* Ba2GeZn7 in P-4m2, lattice parameters set to Ba2Zn7Cd values: r2SCAN mean NN distance 2.807 angstrom, average of the 4 shortest interatomic distances from the Ge site 2.654 angstrom
* Be4Cd2Se3Te3 in P3m1: r2SCAN volume 23.7 Å^3/atom
* CrBiTe2 in R-3m, at 1.5 GPa: PBEsol (remark: doubtful: a reported test of magnetic order or of stability may not show what is said of it) net magnetization 0.00 Bohr magnetons per atom
* Co4IrNi2 in R3m, (0001) plane strained biaxially by -2%: PET-OMat-S (machine-learned potential) volume 11.3 Å^3/atom
* NiO8V3 in Cm: LDA net magnetization 0.18 Bohr magnetons per atom
* BeCu3S4 in P-43m: HSE03+SOC calculated band gap 0.00 eV
* CdH3I3S in P1: HLE16 (remark: doubtful) m_h* (harmonic average over directions) 1.600 m_e
* Hf2OTi in Cc: r2SCAN density 10.92 g/cm^3, mean NN distance 2.169 angstrom, length of lattice vector a 9.528 angstrom, unit-cell parameter b 5.373 angstrom, cell length c 5.911 angstrom, lattice parameter β (conventional cell) 122.2 °
* GaO4V in Cmcm: HSE06 calculated direct gap E_g,dir 4.952 eV, m_h* (harmonic average over directions) 1.773 m_e
* Sr3WO6 in C2/m: MVS CBM effective mass 1.00 m_e
* HfS6SnTi in R-3, R-3-ordered, unlike-pair fraction 100%: HSE06+D3 density 4.498 g/cm^3, mean NN distance 2.460 angstrom, length of lattice vector a 6.172 angstrom, cell length c 36.08 angstrom
* Fe3Se4 in Fd-3m: HSE06 (remark: not the ground state) formation energy -0.40 eV per atom [observed: Fe3Se4 (C2/m): formation enthalpy = -50.7 kcal/mol, or -0.314 eV/atom (298 K)]
* S3Ti in P21/m, [010], [001] shear strain component = +4.5%: HSE06+D3 calculated direct gap E_g,dir 1.072 eV, m_h* (harmonic average over directions) 0.631 m_e, energy relative to the unstrained structure 1.434 meV atom⁻¹, σ_shear 0.538 GPa [observed: unstrained S3Ti (P21/m): band gap = 1.3 eV, hole mass = 0.37 m_e (along a, nano-ARPES)]
* Cr2NiO6Sc in R3, under uniaxial strain of -3.6% in the [11-20] direction: r2SCAN net magnetization 0.30 Bohr magnetons per atom
* Ir3La4Zn in Pmm2, under uniaxial strain of +1.5% in the [100] direction: r2SCAN calculated band gap 0.00 eV
* Ba4NaO12Ta3 in Im-3m, [110], [001] shear strain component = +4.5%: PBEsol (remark: doubtful: the result may have an error that comes from the set-up or the analysis) CBM effective mass 0.76 m_e
* CrFe4Rh in F-43m, under biaxial strain of +2.25% in the (001) plane, other dimensions fixed: LDA (remark: doubtful) calculated band gap 0.00 eV
* Na4UO5 in I4/m, +0.75% uniaxial strain along [001]: HSE06 calculated direct gap E_g,dir 4.176 eV
* AlCaCl5 in C2/c: PBEsol formation energy -1.88 eV per atom
* V2Pt3 in Cmcm: AM05 (remark: doubtful: it includes the strain energy of another functional's geometry) formation energy -0.52 eV per atom
* CsNbTe4Tl2 in I-42m: r²SCANh calculated band gap 2.39 eV
* MgAu2Ga in Fm-3m: HSE06 stiffness matrix element C44 34.83 GPa, Poisson's ratio (Voigt–Reuss–Hill average) 0.430
* Ga2PdSc2 in Amm2: MACE-MPA-0 (machine-learned potential) lowest ω_opt(Γ) (< 0 if imaginary) 83.69 cm-1
* AlAsSSi in P3m1: PBEsol+D3(BJ) extinction coefficient k at 193 nm 2.966